According to DFT-PBEsol, ordered Zn0.2Cd0.8S0.2Se0.8 (space group #44) ([100], [010] shear strain component = +1.5%) has a strain energy per atom of 0.194 meV/atom and a shearing stress of 0.159 GPa. According to hybrid DFT (HSE06), Cd2Rb2F4BrCl (space group #107) (under 0.5 GPa pressure) has a computed smallest valence-to-conduction band gap at the same k-point of 4.672 eV. At the r²SCAN+D3(BJ) level, SiHF3 (space group #36) (under 4.5 GPa pressure) shows a lowest Γ-point phonon frequency excluding acoustic modes (imaginary reported as negative) of 80.93 cm⁻¹. At the hybrid DFT (HSE06) level, the Ti-Ga-Al compound TiGaAl2 (space group #139) (remark: without LO-TO splitting) shows a maximum zone-center phonon frequency (no LO-TO splitting) of 351 cm⁻¹. According to r²SCAN+D3(BJ)-ATM, Sr2Pd3In (space group R-3m) has a mean atomic volume of 22 A^3/atom. According to AM05, the sodium potassium telluride NaKTe (space group #216) has a lowest Γ-point phonon frequency excluding acoustic modes (imaginary reported as negative) of 104.4 cm⁻¹. At the optB88-vdW level, the ruthenium zinc silicide Ru3Zn2Si (space group #10) shows a N(E) within ~0.4 eV of EF of 0.939 states/eV per atom. According to DFT (r2SCAN), rhombohedral Ca3SiO5 ((10-10) plane strained biaxially by -3.6%) has a mean atomic volume of 13 A^3/atom. When unstrained Ca3SiO5 (R3m) is measured, the volume is 13.10 Å³/atom (diffraction). At the SOGGA level, the Rb-Ca-Mg-Bi compound Rb2CaMgBi2 (space group #115) (remark: doubtful) shows a direction-averaged optical dielectric constant of 8.905 and a polarization-averaged long-wavelength refractive index of 2.984. According to DFT (r2SCAN), the titanium sulfide TiS (space group #194) (uniaxial strain ε = -3.6% along [1-100]) has a mean strain normal to the load axis of 1.010 %. According to BEEF-vdW, the Hf-Pd-Cu compound HfPd2Cu (space group #123) has a mean atomic volume of 16 A^3/atom. At the hybrid DFT (HSE06) level, Ga2ZnS2Te2 (space group #5) shows an E_f of -0.6 eV atom⁻¹. According to hybrid DFT (HSE06), the indium nickel oxide InNiO2 (space group #12) has a mean atomic volume of 12 A^3/atom. At the DFT (r2SCAN) level, SrN2 (space group C2/c) shows a mean atomic volume of 15 A^3/atom. According to DFT-PBEsol, TiNbMoAl5 (space group P4/mmm) has a mean atomic volume of 16 A^3/atom. At the HISS level, In (space group I4/mmm) (+3% biaxial strain in the (100) plane, other dimensions held) shows a N(E) within ~0.2 eV of EF of 0.382 states/eV per atom and an average electron speed at the Fermi level of 17.46 10⁵ m/s.